DFT results

HSE06 gives FeCo2Ga4 (I4/mmm) a spin polarization P close to the Fermi level of 14.83 % and a highest spin magnetic moment among all atomic sites of 2.594 μB.
LDA predicts that AgGaSTe (I212121) has a formation energy of -0.36 eV atom⁻¹.
RPA@r2SCAN gives Ti2CuAl (Pmmm) a formation energy of -0.21 eV atom⁻¹.
Experiment gives unstrained VPt3 (I4/mmm) a saturation moment per atom of 0.025 μB (4.2 K, high-field magnetization to 150 kOe). WC gives D022 VPt3 (I4/mmm) (+0.75% uniaxial strain along [110]) a magnetic moment of 0.13 Bohr magnetons per atom.
HSE06+BSE gives scheelite-type BaMoO4 (I41/a) (+1.5% biaxial strain in the (001) plane, other dimensions held) a lowest direct exciton binding energy of 2.080 eV, an energy of the first bright exciton of 3.816 eV and a n_BSE(589 nm) of 1.934.
r2SCAN gives InAl2N3 (P3m1) (+2% uniaxial strain along [0001]) a cell volume per atom of 12.2 Å³ per atom.
PBEsol predicts that Mg3Te2Cl2 (I213) has a Hill-averaged shear modulus GH of 13.40 GPa, a Hill Young's modulus EH of 35.63 GPa, an elastic constant C11 of 51.87 GPa, an elastic constant C12 of 26.42 GPa and an elastic constant C44 of 13.86 GPa.
SevenNet-l3i5 (machine-learned potential) gives wurtz-stannite MnCu2SiS4 a cell volume per atom of 18.6 Å³ per atom.
PBEsol predicts that Ca3CoC4 (C2/m) (-1% biaxial strain in the (100) plane) has a lowest Γ-point phonon frequency excluding acoustic modes (imaginary reported as negative) of 84.35 1/cm.
Experiment gives unstrained Sr4Ti3O10 (I4/mmm) an electronic permittivity of 4.7 (powder, infrared reflectivity fit). r2SCAN+D3(BJ) gives Ruddlesden–Popper Sr4Ti3O10 (+0.5% (001) biaxial strain) an ε∞ (isotropic average) of 5.090, a mean long-wavelength refractive index of 2.256 and a birefringence Δn (ne − no) of -0.032.
r2SCAN predicts that SrCuZn2In (Imm2) (using the SrAgZn2In cell parameters) has an average distance from each atom to its closest neighbor of 2.763 angstrom and a ⟨d⟩ from the Cu site to its 5 NNs of 2.643 angstrom.
PBEsol gives TaNiSi (F-43m) (external pressure of 15 GPa) a lowest Γ-point phonon frequency excluding acoustic modes (imaginary reported as negative) of 269.9 1/cm, an e-ph coupling constant of 1.070 and an electron mean free path (EMFP) at 300 K of 1.875 nm.
As measured, unstrained SiO2 (C2/c) has a volume of 12.67 Å³/atom (298 K, diffraction). HSE12s gives moganite (SiO2) (C2/c) (+1.5% biaxial strain in the (100) plane) (remark: doubtful) a cell volume per atom of 13.7 Å³ per atom.
TASK gives Sr2PtTeO6 (C2/m) a calculated direct band gap of 2.151 eV.
PBEsol predicts that In2GeBr2I2 (C2/m) has a bulk modulus B of 20 GPa.
In experiments on Al2O3 (phase not stated), the static permittivity is 9 (at 0.1 GHz). r2SCAN gives Al2O3 (Pnma) (remark: doubtful: the cells may differ in a second way, such as a distortion that only some of them made, so their differences needn't come from the stated change) a static dielectric constant κ of 6.4.